Benchmark for Cu2C4N2H3SCl (P-1)

Volume: calculated: r2SCAN+rVV10 11.73 Å³/atom | lab: 12.34 Å³/atom (298 K, diffraction)